With PBEsol, we obtain for TiAl2O5 (space group Cmc21, #36) (uniaxial strain ∥ [010]: +3%, transverse dimensions constant) a calculated band gap of 3.2 eV.
When unstrained V2Zr (Fd-3m) is measured, the volume is 17.01 Å³/atom (diffraction). With PBEsol, we obtain for C15 V2Zr (space group Fd-3m, #227) (+1% equibiaxial strain in (110)) a volume of 16 Å³ per atom.
Calculations on ordered Hf0.25Zr0.5Ti0.25O2 (space group P-42m, #111) (P = 2.5 GPa) with PBE+U yield a volume of 11 Å³ per atom.
Calculations on HfCoNiSi2 (space group I-4m2) with SevenNet-0 (machine-learned potential) yield a lowest optical phonon at the zone centre (negative if imaginary) of 100.1 cm⁻¹.
Calculations on LiHS (space group Ama2, #40) (+2.25% shear deformation between [001] and [010]) with PBEsol yield a mean distance to the nearest neighbour of 1.724 Å, a shortest distance from S to its first shell of neighbours of 1.361 Å and a longest distance from S to its first shell of neighbours of 1.361 Å.
Calculations on forsterite (Mg2SiO4) (space group Pnma) (-0.75% uniaxial strain along [100]) with PET-MAD-S 1.6 (machine-learned potential) yield an energy relative to the unstrained cell of 0.316 meV/atom and a uniaxial stress, positive in tension of -1.313 GPa.
With r2SCAN, we obtain for YTaO4 (space group I-4m2) (+2.4% biaxial strain in the (001) plane) a strain normal to the (001) plane of -2.704 %.
Calculations on CdCs2F2Cl2 (space group P4/mmm, #123) with PET-MAD-S 1.6+D3(BJ) (machine-learned potential) yield a volume of 27 Å³ per atom.
Calculations on a sheet of GaSe with r2SCAN yield an ionization energy of 6.1 eV.
As measured, unstrained HgSe (F-43m) has a highest zone-centre phonon of 132 cm⁻¹ (far-infrared reflectivity). With Stillinger-Weber (force field), we obtain for zinc-blende HgSe (space group F-43m, #216) (-1.2% equibiaxial strain in (111)) (remark: without LO-TO splitting) a highest zone-center phonon of 220 cm⁻¹.
Calculations on AuBSe2 (space group P3m1, #156) (-1.5% equibiaxial strain in (0001)) with WC yield a density of states within about 0.2 eV of the Fermi level of 0.233 states/eV per atom.
With PBE, we obtain for ordered Mg0.75Cd0.25S (space group Pm-3m, #221) a volume of 19 Å³ per atom.